DFT results

DFT (r2SCAN) gives Pd3CoPtNi7 [Pmm2] a D_calc of 11.12 g cm⁻³, an average distance from each atom to its closest neighbor of 2.551 Å, an a-axis length of 3.663 Å, a length of lattice vector b of 3.714 Å, a lattice parameter c of 10.80 Å and an average Pd-site bond length (12 nearest neighbors) of 2.587 Å.

HSE06+D3 gives CS2 [Cmce] a D_calc of 1.428 g cm⁻³, an average distance from each atom to its closest neighbor of 1.542 Å, an a-axis length of 6.629 Å, a length of lattice vector b of 5.551 Å, a lattice parameter c of 9.622 Å and a mean first-shell distance ⟨R⟩ for the S site of 1.542 Å. Experiment gives it a density of 1.554 g/cm³ and a = 6.344, b = 5.524, c = 8.997 Å (single crystal, 143 K, single-crystal X-ray diffraction, on the paper's own axes).

DFT-PBEsol gives Hf3Mn5Zn2 [Amm2] (remark: doubtful) a D_calc of 11.12 g cm⁻³, an average distance from each atom to its closest neighbor of 2.511 Å, an a-axis length of 3.069 Å, a length of lattice vector b of 4.219 Å, a lattice parameter c of 21.71 Å and an average Mn-site bond length (12 nearest neighbors) of 2.720 Å.

DFT (r2SCAN) gives RuInF6 [R-3m] (remark: not the ground state) a D_calc of 4.491 g cm⁻³, an average distance from each atom to its closest neighbor of 1.998 Å, an a-axis length of 7.535 Å, a lattice parameter c of 7.442 Å and an average In-site bond length (12 nearest neighbors) of 2.927 Å.

DFT-PBEsol gives Hf5Au3 [P4/mmm] a D_calc of 15.73 g cm⁻³, an average distance from each atom to its closest neighbor of 2.923 Å, an a-axis length of 3.208 Å, a lattice parameter c of 15.22 Å and a mean first-shell distance ⟨R⟩ for the Hf site of 3.119 Å.

rVV10 predicts that WMo2SnSe8 [P3m1] has a D_calc of 6.893 g cm⁻³, an average distance from each atom to its closest neighbor of 2.646 Å, an a-axis length of 3.418 Å, a lattice parameter c of 26.82 Å and an average Sn-site bond length (6 nearest neighbors) of 2.831 Å.

DFT (r2SCAN) gives Na2MnSnO4 [P2/m] (spins alternating (100) planes) a D_calc of 4.982 g cm⁻³ and an average distance from each atom to its closest neighbor of 2.175 Å.

DFT-PBEsol predicts that Ba2Sr2SnS5 [P1] (P1 chemical order, 50% hetero-pairs) has a D_calc of 4.267 g cm⁻³, an average distance from each atom to its closest neighbor of 2.916 Å, an a-axis length of 7.453 Å, a length of lattice vector b of 7.465 Å and a lattice parameter c of 11.42 Å.

DFT (r2SCAN) gives ScPt2Cd [Fm-3m] a D_calc of 13.05 g cm⁻³, an average distance from each atom to its closest neighbor of 2.828 Å, an a-axis length of 6.531 Å and an average Pt-site bond length (8 nearest neighbors) of 2.828 Å.

DFT (r2SCAN) gives NbN [Cmcm] a D_calc of 8.191 g cm⁻³, an average distance from each atom to its closest neighbor of 2.233 Å, an a-axis length of 2.923 Å, a length of lattice vector b of 5.072 Å, a lattice parameter c of 5.848 Å and an average Nb-site bond length (6 nearest neighbors) of 2.234 Å. As measured, NbN (fcc, Fm-3m) has a density of 8.4 g/cm³ (298 K).

DFT (r2SCAN) predicts that ordered Hf0.125Zr0.875 [Immm] has a D_calc of 7.348 g cm⁻³, an average distance from each atom to its closest neighbor of 2.956 Å, an a-axis length of 3.137 Å, a length of lattice vector b of 9.924 Å, a lattice parameter c of 11.86 Å and an average Hf-site bond length (14 nearest neighbors) of 3.302 Å.

DFT (r2SCAN) predicts that La2RhPdB2N2 [P-4m2] has a D_calc of 7.836 g cm⁻³, an average distance from each atom to its closest neighbor of 1.908 Å, an a-axis length of 3.870 Å, a lattice parameter c of 7.597 Å and an average Pd-site bond length (4 nearest neighbors) of 2.252 Å.

DFT (r2SCAN) gives LaFe2Ga [P63/mmc] a D_calc of 6.701 g cm⁻³.

DFT-PBEsol gives UReB4 [Cmmm] a D_calc of 12.89 g cm⁻³, an average distance from each atom to its closest neighbor of 1.967 Å, an a-axis length of 7.258 Å, a length of lattice vector b of 9.291 Å, a lattice parameter c of 3.571 Å and an average Re-site bond length (10 nearest neighbors) of 2.351 Å.

DFT-PBEsol gives AgIn2Sb [P4/mmm] a D_calc of 7.604 g cm⁻³, an average distance from each atom to its closest neighbor of 2.914 Å, an a-axis length of 4.121 Å, a lattice parameter c of 5.905 Å and an average In-site bond length (6 nearest neighbors) of 2.927 Å.

DFT (r2SCAN) gives Ni2Rh2Al5Si3 [Fmm2] a D_calc of 5.052 g cm⁻³, an average distance from each atom to its closest neighbor of 2.384 Å, an a-axis length of 7.809 Å, a length of lattice vector b of 7.933 Å, a lattice parameter c of 11.51 Å and an average Rh-site bond length (8 nearest neighbors) of 2.502 Å.

hybrid DFT (HSE06) gives Na4C4P3N [Pmm2] a D_calc of 1.634 g cm⁻³, an average distance from each atom to its closest neighbor of 1.868 Å, an a-axis length of 5.564 Å, a length of lattice vector b of 8.485 Å and a lattice parameter c of 5.317 Å.

DFT (r2SCAN) predicts that VZnHgGa [Pmma] has a D_calc of 10.22 g cm⁻³ and an average distance from each atom to its closest neighbor of 2.675 Å.

DFT-PBEsol predicts that Heusler MnFe2Si (under biaxial strain of -1.5% in the (001) plane) has a D_calc of 7.622 g cm⁻³, an average distance from each atom to its closest neighbor of 2.398 Å, a shortest Mn–neighbor distance in the first coordination shell of 2.398 Å, a longest Mn–X distance (X = first-shell neighbor) of 2.398 Å and a perpendicular strain ε_⊥ along the (001) normal of 2.678 %.

DFT (r2SCAN) predicts that Ge2PbS3 [P-3m1] has a D_calc of 5.691 g cm⁻³, an average distance from each atom to its closest neighbor of 2.760 Å, an a-axis length of 3.933 Å, a lattice parameter c of 9.770 Å and an average Pb-site bond length (6 nearest neighbors) of 2.946 Å.

DFT (r2SCAN) predicts that Sn2Mg3S4Se [R3m] has a D_calc of 3.202 g cm⁻³, an average distance from each atom to its closest neighbor of 2.546 Å, an a-axis length of 4.054 Å, a lattice parameter c of 56.58 Å and an average Sn-site bond length (4 nearest neighbors) of 2.826 Å.

DFT (r2SCAN) predicts that MgPd6In [P4/mmm] has a D_calc of 10.35 g cm⁻³, an average distance from each atom to its closest neighbor of 2.789 Å, an a-axis length of 3.972 Å, a lattice parameter c of 7.905 Å and an average In-site bond length (12 nearest neighbors) of 2.818 Å.

DFT (r2SCAN) predicts that TaPt4Al5 [P4/mmm] has a D_calc of 12.29 g cm⁻³, an average distance from each atom to its closest neighbor of 2.667 Å, an a-axis length of 2.961 Å, a lattice parameter c of 16.90 Å and an average Pt-site bond length (8 nearest neighbors) of 2.650 Å.

DFT (r2SCAN) predicts that IrCo3Si8 [Cmmm] has a D_calc of 6.240 g cm⁻³, an average distance from each atom to its closest neighbor of 2.306 Å, an a-axis length of 7.608 Å, a length of lattice vector b of 10.92 Å, a lattice parameter c of 3.803 Å and an average Ir-site bond length (8 nearest neighbors) of 2.437 Å.

DFT-PBEsol gives LiTiIrSn [F-43m] a D_calc of 9.994 g cm⁻³, an average distance from each atom to its closest neighbor of 2.702 Å, an a-axis length of 6.241 Å and an average Ti-site bond length (8 nearest neighbors) of 2.702 Å.

DFT (r2SCAN) predicts that Ti3V2Co3 [Immm] has a D_calc of 6.579 g cm⁻³, an average distance from each atom to its closest neighbor of 2.542 Å, an a-axis length of 2.965 Å, a length of lattice vector b of 4.160 Å, a lattice parameter c of 17.28 Å and an average Co-site bond length (8 nearest neighbors) of 2.572 Å.

DFT-PBEsol predicts that V2Co3Pt [C2] has a D_calc of 11.15 g cm⁻³, an average distance from each atom to its closest neighbor of 2.512 Å, an a-axis length of 4.391 Å, a length of lattice vector b of 7.768 Å, a lattice parameter c of 4.373 Å and a conventional unit cell angle β of 108.9 degrees.

DFT (r2SCAN) gives BaSrScFeO6 [F-43m] (remark: not the ground state) a D_calc of 5.678 g cm⁻³, an average distance from each atom to its closest neighbor of 2.071 Å, an a-axis length of 7.902 Å and an average Fe-site bond length (6 nearest neighbors) of 1.862 Å.

hybrid DFT (HSE06) gives InPF6 [R-3] a D_calc of 3.459 g cm⁻³, an average distance from each atom to its closest neighbor of 1.796 Å, an a-axis length of 7.524 Å, a lattice parameter c of 7.630 Å and an average P-site bond length (6 nearest neighbors) of 1.615 Å.

DFT-PBEsol predicts that InAl7N2P6 [Pmm2] has a D_calc of 2.987 g cm⁻³, an average distance from each atom to its closest neighbor of 2.169 Å, an a-axis length of 3.686 Å, a length of lattice vector b of 7.468 Å, a lattice parameter c of 10.45 Å and an average P-site bond length (4 nearest neighbors) of 2.360 Å.

DFT (r2SCAN) predicts that TaMo3Pt2Co2 [Fmm2] has a D_calc of 14.22 g cm⁻³, an average distance from each atom to its closest neighbor of 2.600 Å, an a-axis length of 5.407 Å, a length of lattice vector b of 7.802 Å, a lattice parameter c of 10.81 Å and an average Pt-site bond length (12 nearest neighbors) of 2.749 Å.

DFT-PBEsol gives RbSeO4 [P-1] a D_calc of 3.365 g cm⁻³, an average distance from each atom to its closest neighbor of 1.808 Å, an a-axis length of 5.437 Å, a length of lattice vector b of 6.083 Å, a lattice parameter c of 7.415 Å and an average Rb-site bond length (6 nearest neighbors) of 2.895 Å.